First-principles data

According to DFT (PBEsol), In2Cd3SnO8 (Cm) has an average volume per atom of 14.3 A^3/atom.

At the PW91 level, Sr2Fe2OS2F2 (I4/mmm) (FM) shows a D(E) averaged from about 0.2 eV below to about 0.2 eV above EF of 0.404 states/eV per atom, a spin polarisation near the Fermi level of -41.23 % and a maximum spin magnetic moment on a single atom of 3.264 μB. Measurements on Sr2Fe2OS2F2 (I4/mmm) find an ordered moment of 3.3 μB (for Fe, give or take 0.1, taking the structure to be a non-collinear two-k one, at 12 to 20 K, by neutron diffraction, on a powder).

At the DFT (PBE) level, Ta3Ni2Si (Fd-3m) (at 5 GPa) (remark: doubtful: the average over energy may be far from the value at the Fermi level itself, and can even change the other way) shows a D(E) averaged from about 0.4 eV below to about 0.4 eV above EF of 0.830 states/eV per atom.

According to SevenNet-0 (machine-learned potential), Sn2Si3 (Cm) (under biaxial strain of -1% in the (001) plane) has an average volume per atom of 25.7 A^3/atom.

At the PET-MAD-S 1.6+D3(BJ) (machine-learned potential) level, Cd4HgS5 (Imm2) (+3% biaxial strain in the (001) plane) shows a lowest q = 0 optical phonon frequency ν_opt (minus sign if imaginary) of 27.95 cm⁻¹.

According to DFT (PBEsol), InGa2P3 (Imm2) (under 1 GPa pressure) has an a of 3.923 Å, a unit-cell edge length b of 11.79 Å, a c-axis lattice parameter of 5.572 Å, a calculated density of 4.475 g/cm^3, an average nearest-neighbour interatomic distance of 2.372 Å and an avg. NN distance at the P site (4 neighbors) of 2.410 Å.

At the rev-vdW-DF2 level, Nb2SeTe3 (P3m1) shows a lowest q = 0 optical phonon frequency ν_opt (minus sign if imaginary) of 16.72 cm⁻¹.

According to DFT (PBE), InGaAl3N5 (R3m) (under biaxial strain of +2% in the (0001) plane) has a calculated electronic band gap of 1.24 eV.

At the DFT (PBEsol) level, AgAuPdSn (Pm) shows a calculated density of 12.69 g/cm^3, an average nearest-neighbour interatomic distance of 2.823 Å, an a of 5.203 Å, a unit-cell edge length b of 4.623 Å, a c-axis lattice parameter of 5.767 Å and a lattice parameter β (conventional cell) of 90.31 deg.

According to DFT (PBEsol), CoAlO3 (R-3) (remark: doubtful) has an average ε∞ of 7.981 and an orientationally averaged refractive index in the long-wavelength limit of 2.825.

At the MACE-MPA-0 (machine-learned potential) level, CsCl-type ruthenium aluminide (+2.4% (001) biaxial strain, out-of-plane dimension fixed) shows a strain energy Es of 20.87 meV atom⁻¹ and an avg. in-plane stress (+ = tension) of 9.609 GPa.

According to DFT (PBE), InAlAsP (Pmm2) (+1% uniaxial strain along [100]) has a longest As–neighbour distance in the first coordination sphere of 2.640 Å and an avg. transverse strain εT of -0.260 %.

At the DFT (PBEsol) level, a sheet of Mo2SeTe3 (+1% uniaxial strain in its plane, at right angles to a shortest lattice vector) (remark: doubtful) shows an ionization energy of 4.89 eV.

At the DFT-LDA level, In3GaSe4 (P3m1) (+0.5% uniaxial strain parallel to [0001]) (remark: doubtful: the gap is so narrow that the bands may be inverted) shows a hole effective mass (harmonic mean over directions) of 0.103 mₑ.

According to DFT (PBEsol), PtInSn (I-4m2) has a D(E) averaged from about 0.4 eV below to about 0.4 eV above EF of 0.325 states/eV per atom and a ΔE vs. Pmmn order of -9.234 meV atom⁻¹.

At the PBE+D3(BJ) level, InGaSeTe (P-6m2) (+3.6% uniaxial strain parallel to [11-20]) shows a strain energy Es of 5.981 meV atom⁻¹ and an axial stress under uniaxial loading (tensile positive) of 1.839 GPa.